Calculated properties

r²SCAN+U gives triclinic Fe<sub>2</sub>O<sub>24</sub>P<sub>6</sub>SnTi<sub>3</sub> in P1, no. 1 a calculated band gap of 0.60 eV.
r2SCAN predicts that hexagonal Ru<sub>3</sub>Sc<sub>3</sub>SiSn<sub>2</sub> in P-62m, no. 189 has a DOS at the Fermi level of 0.28 per eV per atom.
r2SCAN predicts that monoclinic Bi<sub>7</sub>F<sub>11</sub>O<sub>5</sub> in C2, no. 5 has a bulk modulus K of 65 GPa.
r2SCAN gives trigonal MnO<sub>6</sub>PbPt in P-31c, no. 163 an enthalpy of formation of -1.21 eV atom⁻¹.
r²SCAN+rVV10 predicts that Tl3Pu2SnTe6 in C2/m has a NN Pu–Te separation of 3.09 Å, a NN Sn–Te separation of 3.17 Å and a NN Tl–Te separation of 3.39 Å.
r²SCAN+U predicts that triclinic F<sub>6</sub>FeTi in P-1, no. 2 has a hole effective mass at 34° from the c* axis of 8.3 m_0.
r2SCAN gives hexagonal HfInMg in P6<sub>3</sub>/mmc, no. 194 a C<sub>11</sub> of 159 GPa, a C<sub>12</sub> of 54.1 GPa, a C<sub>13</sub> of 42.1 GPa, a C<sub>33</sub> of 186 GPa and a C<sub>44</sub> of 68.4 GPa.
HSE06 predicts that monoclinic AgBr<sub>5</sub>CuK in C2/c, no. 15 has a calculated band gap of 0.71 eV.
r2SCAN predicts that orthorhombic Ag<sub>3</sub>ClF<sub>2</sub> in Pmmn, no. 59 has a m*<sub>DOS</sub> (electrons) of 0.37 m_0, a conduction band effective density of states N<sub>c</sub> at 300 K of 5.6e+18 cm^-3, a gap to the next-higher conduction band of 1.85 eV, a valence-band hole effective mass of 1.3 m_0, a valence band DOS mass of 3.4 m_0 and a VB effective density of states at 300 K of 1.6e+20 cm^-3.
r2SCAN gives tetragonal Ca<sub>3</sub>CdS<sub>4</sub> in P4/mmm, no. 123 a cell volume per atom of 22.4 A^3/atom.
r2SCAN gives cubic MgNiScZn in F-43m, no. 216 (remark: metallic, and in good metals electrons carry most of the heat) an electronic part of the thermal conductivity at 300 K derived from the electrical resistivity via the W–F law of 49 W m-1 K-1, a B/G of 1.98, a longitudinal acoustic velocity of 5.47 km/s, a speed of sound (transverse waves) of 3.00 km/s, an average sound velocity of 3.35 km/s, a Debye temperature (Θ<sub>D</sub>) of 395 K and a lower limit of lattice thermal conductivity of 1.0 W m-1 K-1.
r2SCAN gives hexagonal PPtSc in P-62m, no. 189 a calculated band gap of 0.00 eV.
r2SCAN gives orthorhombic Ir<sub>2</sub>RhSr<sub>2</sub> in Immm, no. 71 (remark: metallic, and in good metals electrons carry most of the heat) a B/G of 2.38, a longitudinal acoustic velocity of 4.00 km/s, a speed of sound (transverse waves) of 2.08 km/s, an average sound velocity of 2.33 km/s, a Debye temperature (Θ<sub>D</sub>) of 245 K and a lower limit of lattice thermal conductivity of 0.57 W m-1 K-1.
r2SCAN predicts that cubic AgPdPtSn in F-43m, no. 216 has a mean Bader charge on palladium atoms of -0.28 e, a mean Bader charge on platinum atoms of -0.73 e, a mean Bader charge on silver atoms of 0.15 e and a mean Bader charge on tin atoms of 0.87 e.
r2SCAN gives YTaO4 in P21/c a cell volume per atom of 13.1 A^3/atom. Experiment gives YTaO4 (P2/c) a volume of 12.22 Å³/atom (diffraction).
r2SCAN predicts that tetragonal As<sub>3</sub>Ca<sub>2</sub>GaRh<sub>4</sub> in P-4m2, no. 115 has a calculated band gap of 0.00 eV.